[HSE06] trigonal Sr5Ta4O15 [P-3m1, #164]: theoretical bandgap energy = 4.5 eV [measured: band gap = 4.51 eV (powder, optical absorption)]
[r2SCAN+U] trigonal Al2VF9 [P-3m1, #164]: valence band edge splitting ΔEv between spin channels = 2.97 eV, opposite-spin conduction band edge above the CBM = 1.27 eV